First-principles data

## GeSi4 [R-3m, #166]
HSEsol results
calculated minimum direct band gap: 1.955 eV

## zinc-blende CdS [F-43m]
HSE results
calculated minimum direct band gap: 1.856 eV
lab value: band gap = 2.42 eV (sphalerite, 298 K)

## pyrochlore lead pyrotantalate [Fd-3m, #227], P = 6 GPa
GGA-PBEsol results
calculated minimum direct band gap: 1.661 eV

## PZT 50/50 [R3m, #160]
HSE results
calculated minimum direct band gap: 4.331 eV

## double perovskite LiSr2ReO6 [Fm-3m, #225], +3% strain along [111], no Poisson relaxation
PBE0 results
calculated minimum direct band gap: 3.902 eV

## tetragonal PTO, -1.6% biaxial strain parallel to (110)
GGA-PBEsol results
calculated minimum direct band gap: 2.206 eV

## nickel(II) carbonate [R-3c, #167]
GGA-PBE results
calculated minimum direct band gap: 1.936 eV

## Ga2AlN3 [Cc, #9], -2% biaxial strain parallel to (001)
PBE0@PBE results
calculated minimum direct band gap: 4.424 eV
lab value: Ga2AlN3 (alloy, P63mc): band gap = 4.09 eV (film, photoluminescence peak)